NbMo4N4 in I4/m by MACE-MPA-0 (machine-learned potential) → energy of formation -0.36 eV per atom
AlTlCd2Cl4 in Cm by SCAN+rVV10 (remark: doubtful: it includes the strain energy of another functional's geometry) → energy of formation -1.09 eV per atom
PbCa2Ba in Cmcm by r2SCAN-L (remark: doubtful: it includes the strain energy of another functional's geometry) → energy of formation -0.45 eV per atom
B1 germanium carbide by DFT-PBEsol → energy of formation 1.15 eV per atom
Nb3WCN2 in Imm2 by revTPSS (remark: doubtful: it includes the strain energy of another functional's geometry) → energy of formation -0.75 eV per atom
C26H10N4O4 in P-1 by vdW-DF2 (remark: doubtful: it includes the strain energy of another functional's geometry) → energy of formation -0.11 eV per atom
Sc2Ru6C in Fm-3m by AM05 (remark: doubtful: it includes the strain energy of another functional's geometry) → energy of formation -0.17 eV per atom
GaPb2BaO4F in I4/mcm by DFT-r2SCAN → energy of formation -2.10 eV per atom
Sc2In2GaN5 in R-3m by r2SCAN+rVV10 → energy of formation -0.93 eV per atom
Ga4InN2As3 in R3m by DFT (LDA) (remark: doubtful: it includes the strain energy of another functional's geometry) → energy of formation -0.14 eV per atom
HfNi5 in Cmmm by DFT-PBEsol → energy of formation -0.30 eV per atom
GaAu2 in Fm-3m by RPA@r2SCAN → energy of formation -0.05 eV per atom
Cd2BeMgTe4 in P3m1 by DFT-HSE06 → energy of formation -0.60 eV per atom
FeCo3Pd in P1, P1 order by DFT-PBEsol → energy of formation 0.07 eV per atom
VHfSe2Te2 in P-3m1 by rMS-RPBEl (remark: doubtful: it includes the strain energy of another functional's geometry) → energy of formation -0.66 eV per atom
NaLiZrF6 in P312 by DFT (LDA) → energy of formation -3.82 eV per atom
PdSrBr6 in R-3m by DFT-r2SCAN → energy of formation -1.19 eV per atom
Al5InP2As4 in P3m1 by PET-OMAD-S (machine-learned potential) → energy of formation -0.41 eV per atom
NbVO4 in P-4m2 by rev-vdW-DF2 (remark: doubtful: it includes the strain energy of another functional's geometry) → energy of formation -2.49 eV per atom
Nb2WCo4Pt in Pmmm by DFT-PBEsol → energy of formation -0.17 eV per atom
CaAlCuS3 in Cmcm by DFT-PBEsol → energy of formation -1.17 eV per atom
CdCo3Ca2 in R-3m by r2SCAN+rVV10 → energy of formation 0.10 eV per atom
ordered SnS0.25Se0.5Te0.25 in P4mm by DFT-r2SCAN → energy of formation -0.34 eV per atom
CSe2 (carbon diselenide) in P42/mnm by r2SCAN+D3(BJ) → energy of formation 0.68 eV per atom
HfTiO4 in Cmmm by SevenNet-0 (machine-learned potential) → energy of formation -3.29 eV per atom [experimental value: HfTiO4 (orthorhombic alpha-PbO2 type, disordered, Pbcn): formation enthalpy = -2034 kJ/mol (powder, 298 K, oxide-melt solution calorimetry with tabulated oxide enthalpies)]
Y3PtZn2 in P-3m1 by DFT-PBEsol → energy of formation -0.65 eV per atom
SnTaS3Se in Pm by r2SCAN+rVV10 → energy of formation -0.81 eV per atom
BaSrY2O5 in P-1, P-1 order with 0% unlike pairs by DFT-PBEsol → energy of formation -3.19 eV per atom
ordered Zr0.5Ti0.5S3 in P-1 by DFT (LDA) (remark: doubtful: it includes the strain energy of another functional's geometry) → energy of formation -1.35 eV per atom
W2ZnNd2Pb2O12 in R-3 by DFT-r2SCAN (remark: doubtful: it includes the strain energy of another functional's geometry) → energy of formation -2.50 eV per atom
Pd2Pb in P63/mmc by r2SCAN-L → energy of formation -0.22 eV per atom
Ag2CaLi2Sb2 in R-3m by DFT-r2SCAN → energy of formation -0.65 eV per atom